formula; space group; case; functional; result; experiment
Ga5Al3Se8; P3m1, trigonal; -1% (0001) biaxial strain; PBE+D3(BJ); cell volume per atom 24.1 Å³ per atom; -
rubidium hexafluorosilicate; Fm-3m, cubic; +0.5% uniaxial deformation along [111]; GGA-PBEsol; total (electronic + ionic) dielectric constant 5.5; -
Mg2ZrGeO6; R3, rhombohedral; -; SevenNet-l3i5 (machine-learned potential); cell volume per atom 11.0 Å³ per atom; -
GaAlP2; P-4m2; -; GGA-PBE; "crystallographic density D_x 3.157 g/cm3; average distance from each atom to its closest neighbor 2.382 Å"; -
ZrTiSi2O8; P321, trigonal; ordered P321 structure with 100% unlike-atom pairs; r2SCAN meta-GGA; theoretical band-gap energy 4.65 eV; -
half-Heusler TiCoSb; F-43m; +1.2% uniaxial strain along [110]; GW (G0W0 from PBE); theoretical band-gap energy 1.39 eV; -
AuSn2; I4/mmm, tetragonal; -; GGA-PBE; cell volume per atom 24.3 Å³ per atom; AuSn2 (Pbca): volume 23.72 Å³/atom (diffraction)
Ti3NbC4; P-43m; -2% uniaxial strain along [110]; GGA-PBE; theoretical band-gap energy 0.00 eV; -